formula  space group  system  theory  remark  result  lab value
NiIr7  Fm-3m  -  MS0  -  volume per atom 13.5 Å3/atom  -
Al2PdIr2FeTi2  P-4m2  -  DFT-LDA  -  calculated band gap 0.00 eV  -
B4P2AsSb  Pmm2  15 GPa  r²SCAN  without LO-TO splitting  top zone-centre optical mode 819 cm-1  -
PtRu  P4/mmm  -  AM05  -  density of states N(E) averaged over approximately EF ± 0.4 eV 1.315 states/eV per atom; enthalpy of mixing ΔH_mix with respect to pure Fm-3m platinum and Fm-3m ruthenium 12.42 meV per atom  -
Sn2CdPbTe4  P2/m  -  GGA-PBEsol  -  B0 48 GPa  -
AlZn2Ag4  Cmmm  -  DFT-LDA  -  calculated band gap 0.00 eV  -
α-IrV  -  -1% [100] uniaxial strain  HSE  without LO-TO splitting  top zone-centre optical mode 400 cm-1  -
FeMnB2  Amm2  +1.5% (001) biaxial strain  HSE  -  calculated band gap 0.00 eV  -
CsHI2  C2/c  -  r²SCAN+rVV10  -  volume per atom 45.0 Å3/atom  -
AgLi3Ba4As4  Imm2  -  DFT-LDA  doubtful: it includes the strain energy of another functional's geometry  formation energy per atom -0.97 eV atom⁻¹  -
NbCrBa2S5O  I4mm  -  GGA-PBEsol  not the ground state  magnetic moment per atom 0.29 μ_B/atom  -
wurtzite gallium phosphide  -  +0.75% (10-10) biaxial strain  PET-OMat-S (machine-learned potential)  -  strain-induced change in total energy 1.230 meV per atom; avg. in-plane stress (+ = tension) 1.244 GPa  -
Fe3Ti2P2  R3m  -  r²SCAN-L  doubtful  electron band mass 3.25 m0  -
NbAg3Se4  P-43m  -  rMS-RPBEl  -  calculated Eg^dir 1.849 eV  -
ordered PbS0.75Se0.25  Pmmm  -  PET-OMat-S (machine-learned potential)  -  volume per atom 27.8 Å3/atom  -
V2HfTiN4  P3m1  -  BEEF-vdW  -  volume per atom 11.6 Å3/atom  -
ordered AlP0.25As0.75  P-4m2  -  PBEsol+D3(BJ)  -  B0 80 GPa  -
MnBaGe  P4/nmm  2 GPa  LDA+SOC  -  magnetic moment per atom 0.70 μ_B/atom  -
PtHfS2Se2  P3m1  -  r²SCAN+D3(BJ)  -  crystallographic density Dx 7.500 g/cm³; ⟨dNN⟩ 2.509 Å; length of lattice vector a 3.652 Å; cell parameter along the c axis 11.42 Å; ⟨d⟩ from the Hf site to its 6 NNs 2.596 Å  -
SrHfPt  P4/nmm  -  SevenNet-l3i5 (machine-learned potential)  -  lowest zone-center optical phonon frequency (negative if imaginary) 36.66 cm-1  -
ordered Mg0.2Cd0.8Se  R3m  (0001) plane strained biaxially by +2.4%, remaining dimensions unchanged  PET-OMAD-S (machine-learned potential)  -  lowest zone-center optical phonon frequency (negative if imaginary) 25.51 cm-1  -
Ta2NbHfC4  P2/m  -  PET-OMat-S (machine-learned potential)  without LO-TO splitting  top zone-centre optical mode 696 cm-1  -
double perovskite strontium aluminum tantalate  -  +1.2% [001] uniaxial strain  HSE  -  crystallographic density Dx 6.724 g/cm³; ⟨dNN⟩ 2.087 Å; shortest Al–X distance (X in the first shell) 1.904 Å; maximum first-shell bond length around aluminum 1.949 Å; mean ε_trans -0.322 %  -
Al2Co  Fm-3m  -  r²SCAN+rVV10  -  formation energy per atom -0.20 eV atom⁻¹  -
Bi2Te2Se  Immm  -  DFT-LDA  -  volume per atom 32.3 Å3/atom  -
NiSrGe3  I4mm  -  N12  -  formation energy per atom -0.49 eV atom⁻¹  -
SnCu2Ca2  Cmmm  -  PET-OMat-S (machine-learned potential)  doubtful: it relaxed to a cell whose proportions differ from the given one's by over 8%  volume per atom 22.1 Å3/atom  -
indium bismuthide (InBi)  F-43m  -  PET-MAD-S 1.6 (machine-learned potential)  -  volume per atom 38.4 Å3/atom  InBi (P4/nmm): volume = 29.88 Å³/atom (diffraction)
AgPt3  P-6m2  -  WC  -  volume per atom 15.5 Å3/atom  AgPt3 (Pm-3m): volume = 14.83 Å³/atom (diffraction)
MgAgNaSiTe4  I-4  -  r²SCAN  -  lowest zone-center optical phonon frequency (negative if imaginary) 26.92 cm-1  -
SrLiNaSiO4  I-4  -  CHGNet 0.3.0+D3(BJ) (machine-learned potential)  -  volume per atom 11.9 Å3/atom  -
Sc2SiTe  R-3m  +2% (10-10) biaxial strain  HSE  without LO-TO splitting  top zone-centre optical mode 316 cm-1  -